{"formula": "T2-MgAl2C2", "sg": "P-3m1", "xc": "r2SCAN meta-GGA", "D_calc [g/cm3]": 2.98, "formation energy with respect to competing phases [meV per atom]": -35, "energy of cohesion [eV atom⁻¹]": 5.01}
{"formula": "Sr2MgIrO6", "sg": "I4/m, tetragonal", "xc": "r2SCAN meta-GGA", "D_calc [g/cm3]": 6.60, "formation energy with respect to competing phases [meV per atom]": -74, "energy of cohesion [eV atom⁻¹]": 5.27}
{"formula": "Bi2Sn2Se5", "sg": "P-3m1, trigonal", "xc": "r²SCAN+rVV10", "volume per atom [Å³/atom]": 28.1}
{"formula": "Nd2LuO4Br", "sg": "P4/nbm, tetragonal", "xc": "GGA-PBE", "D_calc [g/cm3]": 6.70, "formation energy with respect to competing phases [meV per atom]": 166}
{"formula": "BaAl2O4", "sg": "P6_322, hexagonal", "xc": "HSE06 hybrid DFT", "calculated electronic band gap [eV]": 5.60, "experiment": "BaAl2O4 (P63): optical gap = 6.5 eV (roughly, at 10 K, by ultraviolet excitation spectroscopy, on a powder)"}
{"formula": "K4ZrSe4", "sg": "P-42_1c, tetragonal", "case": "no spin", "xc": "GGA-PBE", "D_calc [g/cm3]": 2.88, "energy of cohesion [eV atom⁻¹]": 3.54}
{"formula": "BaV(PO4)2", "sg": "C2/m", "xc": "r²SCAN+rVV10", "bulk modulus [GPa]": 71}
{"formula": "Ba2La2Cu2Tc2O11", "sg": "P4/mmm, tetragonal", "xc": "r²SCAN+rVV10", "maximum local magnetic moment [μ_B]": 1.43, "magnetisation μ0M [T]": 0.00, "Fermi-level spin polarization magnitude [%]": 0.0, "E(lowest non-FM order) − E(FM) [meV per magnetic atom]": -242}